ordered BaSi<sub>0.5</sub>Ge<sub>1.5</sub> in Imm2, orthorhombic; optB88-vdW (remark: doubtful: it includes the strain energy of another functional's geometry); excess enthalpy over a mechanical mixture of I41/amd BaGe<sub>2</sub> and I41/amd BaSi<sub>2</sub>: 5.697 meV/atom
YGa<sub>2</sub> in P6/mmm, hexagonal; PBE; unit-cell edge length a: 4.216 Å; cell length c: 4.118 Å; calculated density: 5.983 g/cm³; mean nearest-neighbor separation: 2.685 Å; min. internuclear distance: 2.434 Å [experiment: a = 4.2, c = 4.1 Å]
WSSe in P-3m1, under +1.5% of biaxial strain in the (0001) plane (on the ordered crystal's own axes); HSE06@PBE; calculated widest band gap in the vicinity of the Fermi level: 1.197 eV; calculated ε(lowest unoccupied) − ε(highest occupied): 1.197 eV [experiment: WSSe (P3m1): optical gap 1.84 eV (film, 1 layer, photoluminescence band centre)]
ordered Zr<sub>0.2</sub>Ti<sub>0.8</sub>N in R-3m, rhombohedral, substitutional boron on the nitrogen site (B<sub>N</sub>) (site 1 of 3), doped with 5% boron; PBEsol; unit-cell edge length a: 3.032 Å; cell length c: 37.19 Å; average distance from the dopant site to its 6 nearest neighbors: 2.144 Å; relative change in volume per atom: 0.831 %
MgY in P-6m2, hexagonal, neutral carbon interstitial (C<sub>i</sub>), Mg-rich environment, 24 atoms per supercell; r2SCAN (remark: doubtful: the cells may differ in a second way, such as a distortion that only some of them made, so their differences needn't come from the stated change); formation enthalpy: -0.9 eV
NaZnSb in P4/nmm, tetragonal; PBE; cell volume per atom: 25 Å³/atom [experiment: volume 24.61 Å³/atom (diffraction)]
layered LiCoO2 in R-3m, (11-20) surface, 5.6 Å film; PBEsol; γ<sub>surf</sub>: 2.3 J/m^2
(11-20) ZrWC surface in P3m1, trigonal, slab thickness = 7.8 Å; SevenNet-l3i5 (machine-learned potential); γ<sub>surf</sub>: 2.8 J/m^2
BiTeI in P3m1, trigonal, ultrathin sheet, 2 monolayers; revPBE+D3(BJ) (remark: doubtful); IP: 4.9 eV
Al, film, in (110) orientation,, ≈10-Å-thick layer; PBEsol; work function: 4.0 eV
(100) LaCuOSe surface in P4/nmm, tetragonal, slab thickness = 6.1 Å; PBE; calculated E<sub>g</sub> (direct): 1.017 eV [experiment: bulk LaCuOSe (P4/nmm): band gap 2.8 eV (direct)]
fluorite-type PtAl<sub>2</sub>, substitutional indium on the aluminum site (In<sub>Al</sub>), 1 in every 16 substituted; SevenNet-l3i5 (machine-learned potential); energy of substitution: 0.7 eV